{"compound": "wurtzite AlAs", "experiment": "AlAs (zincblende, F-43m): smallest direct gap 3.1 eV (low temperature)", "method": "PBE+D3", "calculated lowest direct bandgap [eV]": 1.741}
{"compound": "orthorhombic TaVN2", "space_group": "Pmm2", "method": "MACE-MPA-0 (machine-learned potential)", "lowest zone-center optical phonon frequency (negative if imaginary) [cm^-1]": 136.6}
{"compound": "hexagonal Ti3V3Sn5", "space_group": "P63/mmc", "method": "DFT (PBE)", "formation energy from the elements [eV/atom]": -0.12}
{"compound": "monoclinic NaSi", "space_group": "C2/c", "system": "+2.4% biaxial strain in the (001) plane", "experiment": "unstrained NaSi (C2/c): volume 24.23 Å³/atom (293 K, diffraction)", "method": "DFT (PBEsol)", "atomic volume [Å3/atom]": 23.7}
{"compound": "trigonal Sr5Fe2V3O14", "space_group": "P-3m1", "method": "r2SCAN meta-GGA", "calculated E_CBM − E_VBM over the mesh k-points only (may exceed the true E_g, taken as 0 if below 0.1 eV) [eV]": 0.00}
{"compound": "tetragonal Cu2In5", "space_group": "I4/mmm", "method": "PET-OMat-S (machine-learned potential)", "C11 [GPa]": 66.94, "C12 [GPa]": 50.55, "C13 [GPa]": 29.03, "C33 [GPa]": 69.42, "C44 [GPa]": -29.08}
{"compound": "rock-salt InP", "experiment": "InP (F-43m): volume 25.41 Å³/atom (diffraction)", "method": "GFN1-xTB (tight binding)", "atomic volume [Å3/atom]": 20.1}
{"compound": "GeSSe", "system": "2D sheet", "method": "HSE06 hybrid DFT", "remark": "doubtful", "ionization energy [eV]": 6.30}
{"compound": "orthorhombic In3PNSb", "space_group": "Imm2", "method": "DFT-LDA", "remark": "doubtful: it includes the strain energy of another functional's geometry", "formation energy from the elements [eV/atom]": 0.08}
{"compound": "monoclinic PtNi3GeSi3", "space_group": "Pm", "method": "r2SCAN meta-GGA", "near-Fermi-level density of states (DOS, window half-width ≈ 0.2 eV) [states/eV per atom]": 0.291}
{"compound": "tetragonal ordered MgS0.5Se0.5", "space_group": "P4/mmm", "system": "-0.75% uniaxial strain along [110]", "method": "MACE-MPA-0 (machine-learned potential)", "atomic volume [Å3/atom]": 19.2}
{"compound": "tetragonal AgGaSn", "space_group": "I4mm", "method": "DFT-LDA", "near-Fermi-level density of states (DOS, window half-width ≈ 0.2 eV) [states/eV per atom]": 0.420}